DFT results

When orthorhombic ZnCu2Ni6 in Fmmm, No. 69 is calculated with r2SCAN meta-GGA, the magnetic moment is 0.36 μ_B/atom.
When monoclinic PtFe3 in P2/m, No. 10 is calculated with DFT (PBEsol), the magnetic moment is 2.12 μ_B/atom. As measured, Fe0.75Pt0.25 (Pm-3m) has a saturation moment per atom of 2.15 μB.
We ran HSE06 hybrid DFT on Mn6SSeTe4 in P3m1 and found that its magnetic moment is 2.50 μ_B/atom.
When LuVPO in Pmma (-1% biaxial strain in the (100) plane) is calculated with HSE06 hybrid DFT, the magnetic moment is 0.00 μ_B/atom.
When cubic Mn4N (tetramanganese nitride) in Pm-3m, No. 221 (uniaxial strain ∥ [111]: -1.6%) is calculated with r2SCAN meta-GGA, the magnetic moment is 2.79 μ_B/atom. Experiment gives unstrained Mn4N (Pm-3m) a saturation moment per atom of 0.228 μB (powder, 77 K, Faraday balance).
When UNi5Al2 in I4/mmm is calculated with PBEsol+SOC, the magnetic moment is 0.11 μ_B/atom.
When tetragonal FeWV in P4/nmm, No. 129 is calculated with LAK (remark: doubtful), the magnetic moment is 0.53 μ_B/atom.
We ran PBEsol+SOC on tetragonal Al2Co2IrFeTi2 in P-4m2, No. 115 and found that its magnetic moment is 0.11 μ_B/atom.
We ran DFT (PBEsol) on monoclinic FeRuP2 in P21/m, No. 11 and found that its magnetic moment is 0.06 μ_B/atom.
When rhombohedral RuNaO3 in R-3c, No. 167 is calculated with AM05 (remark: not the ground state; doubtful), the magnetic moment is 0.10 μ_B/atom.
We ran r2SCAN meta-GGA on L12 PtNi3 in Pm-3m (-1% biaxial strain in the (111) plane) (remark: doubtful) and found that its magnetic moment is 0.70 μ_B/atom. In the lab, unstrained PtNi3 (Cu3Au type (L1_2), ordered, Pm-3m) shows a saturation moment per atom of 0.38 μB (annealed, ordered; extrapolated to 0 K).
We ran DFT (PBEsol) on monoclinic Ni2Li2TeO6 in C2/m, No. 12 (remark: not the ground state) and found that its magnetic moment is 0.36 μ_B/atom.
When IrCo2PdGa4 in C2 is calculated with HSE06 hybrid DFT, the magnetic moment is 0.37 μ_B/atom.
When CrMoN2 in Cm is calculated with DFT (PBEsol), the magnetic moment is 0.00 μ_B/atom.
When cubic Ga4Ir3Mn in Im-3m, No. 229 is calculated with r2SCAN meta-GGA (remark: not the ground state), the magnetic moment is 0.35 μ_B/atom.
We ran r²SCAN0 on tetragonal GdYbLi2F8 in I-4, No. 82 (remark: 4f moments left out) and found that its magnetic moment is 0.58 μ_B/atom.
We ran DFT (PBEsol) on tetragonal Co3MoSi2 in P4/mmm, No. 123 (lattice parameters set to MoRu3Si2 values) and found that its magnetic moment is 0.35 μ_B/atom.
When monoclinic V3BaO8 in C2/m, No. 12 is calculated with BEEF-vdW, the magnetic moment is 0.08 μ_B/atom.
We ran DFT (PBEsol) on tetragonal Pt6CoCr in P4mm, No. 99 ((001) in-plane biaxial strain of +2%) and found that its magnetic moment is 0.00 μ_B/atom.
We ran SCAN on cubic TiY3N in Pm-3m, No. 221 (remark: doubtful) and found that its magnetic moment is 0.78 μ_B/atom.
We ran r2SCAN meta-GGA on orthorhombic Ni3Co3PtMn in Amm2, No. 38 (lattice parameters set to MnFeCo3Ni3 values) and found that its magnetic moment is 1.41 μ_B/atom.
We ran DFT (PBEsol) on Ba2LaRuO6 in R-3 (+1.6% uniaxial strain along [1-100]) and found that its magnetic moment is 0.30 μ_B/atom.
When tetragonal Ni2GdP2 in I4/mmm, No. 139 (+1.6% axial strain along [100] at fixed cross-section) is calculated with DFT (PBEsol), the magnetic moment is 1.38 μ_B/atom.
We ran r²SCAN+SOC on tetragonal MnY3O in P4/mbm, No. 127 and found that its magnetic moment is 0.69 μ_B/atom.